First-principles data

| Crystal | Space group | Case | experiment | Theory | Remark | Theoretical direct band gap [eV] |
|---|---|---|---|---|---|---|
| zinc telluride | R-3m, no. 166 | freestanding sheet, number of layers: 1 | bulk ZnTe (F-43m): band gap = 2.26 eV | PBEsol+D3(BJ) | - | 0.866 |
| LaScNiS3(010) surface | P2_1/m, no. 11 | 5.6 Å thick layer | - | PBEsol | doubtful: the gap is so narrow that the bands may be crossed or inverted | 0.112 |
| distrontium cerate(100) surface | Pbam, no. 55 | 6.1 Å thick layer | - | sX-LDA | - | 2.970 |
| Ga3Al2P4Sb | R3m | - | - | HSE06 | - | 0.736 |
| Ba2BiNbO6(010) surface | C2/m, no. 12 | 12.0 Å thick layer | Ba2BiNbO6 (double perovskite, R-3): smallest direct gap = 3.24 eV (film, UV-vis transmission and reflection) | HISS | - | 4.130 |
| K2CdCl4 | C2/m, no. 12 | - | - | HSE06 | - | 5.333 |
| ZrSnO4 | C2/c | (010) surface, 10.6 Å film | - | HISS | - | 5.894 |
| TiGeTe4 | Cmc21 | sheet, 1 layer | - | HISS+SOC | - | 1.079 |
| La2PtAs2(10-10) surface | P6_3/mmc, no. 194 | 3.8 Å thick layer | - | HSE06 | - | 0.634 |
| Pb3Sn2Se5 | - | film, in (010) orientation,, film thickness ~9 Å, {100}-oriented with respect to the parent cubic axes | - | HSE06 | - | 0.909 |
| Sr2ZnPAs | - | film, in (100) orientation,, film thickness ~14 Å, plane indexed on the ordered lattice | - | r2SCAN | - | 0.886 |
| vacancy-ordered double perovskite cesium tin(IV) bromide | Fm-3m, no. 225 | - | - | PBE0@PBE | - | 3.233 |